DFT results

Compound, Space group, System, lab value, Functional, Remark, Result
BaPd2SnSb, P21/m, "(010) surface, 9.3 Å film", -, r²SCAN, -, surface energy 0.77 J/m2
Cu13 Ni2, No. 2, "neutral interstitial C atom (C_i), 30-atom simulation cell", -, r²SCAN, -, largest shift of a host atom 0.129 Å
Ge1 S2 Se2 Sn1, No. 12, -, -, HSE12, -, calculated band gap 1.21 eV
BGO (bismuth germanate), -, -, "band gap 4.1 eV (eulytite, 298 K, approximate)", B1WC, -, calculated widest gap near the Fermi level 4.921 eV; calculated gap between filled and empty levels 4.921 eV
Tl6SePo2, C2/m, "(100) surface, 8.9 Å film", -, HSE12s, -, calculated band gap 0.00 eV
K4AuCuAsP, Cm, -, -, GGA-PBEsol, -, hole mass (harmonic mean over directions) 1.687 m_e; shear modulus (Hill average) 11.96 GPa; Young's modulus (Hill average) 30.87 GPa; highest zone-centre vibration of the computed cell 332.4 cm⁻¹; energy of mixing from K4AuCuAs2 and K4AuCuP2 in the C2/m structure 0.385 meV/atom; Poisson's ratio (Hill average) 0.291
VW2Si6, Immm, "(010) surface, 7.8 Å film", -, r2SCAN+rVV10, doubtful: it includes the strain energy of another functional's geometry, surface energy 2.79 J/m2
Ni1 Ru1 Sc1 Si2, No. 119, "neutral Ru vacancy defect (Vac_Ru), 25-atom supercell, elemental reference states", -, OFR2, doubtful: it includes the strain energy of another functional's geometry, formation energy 1.51 eV
Al7 As1 P6, No. 44, "Si replacing Al (Si_Al) (site 1 of 4), 1 of 14 replaced", -, HSE, doubtful: it includes the strain energy of another functional's geometry, substitution energy 2.14 eV
double perovskite strontium aluminum niobate, -, "Be replacing Al (Be_Al), 1 of 4 replaced", -, r2SCAN+rVV10, doubtful, net spin moment of the cell 0.310 μB; largest spin moment on one atom 0.028 μB
F1 O3 Se1 Y1(001), No. 14, t_film = 7.0 Å, -, GGA-PBEsol, -, ionization potential 6.61 eV
Br1 I3 O2 Y4, No. 8, -, -, MACE-MPA-0 (machine-learned potential), doubtful: it includes the strain energy of another functional's geometry, formation energy -2.16 eV/atom
C3NH5Br, No. 2, -, "a = 4.52, b = 6.13, c = 8.88 Å (single crystal, single-crystal X-ray photographs, on the paper's own axes)", HSE06+D3, -, lattice constant a 4.589 Å; lattice constant b 6.065 Å; lattice constant c 8.550 Å; density 2.075 g/cm³; mean distance to the nearest neighbour 1.212 Å; mean spacing of the layers 4.390 Å
CaP4, P21/c, -, -, r2SCAN+D3(BJ)-ATM, -, calculated smallest direct gap 1.149 eV
B2 Nb3, No. 127, "Mg replacing Nb (Mg_Nb) (12-fold site), 1 of 18 replaced", -, HSE, -, density of states within about 0.4 eV of the Fermi level 0.260 states/eV per atom
In2PAs, Pmm2, -, -, r²SCAN, -, lattice constant a 4.248 Å; lattice constant b 17.00 Å; lattice constant c 5.999 Å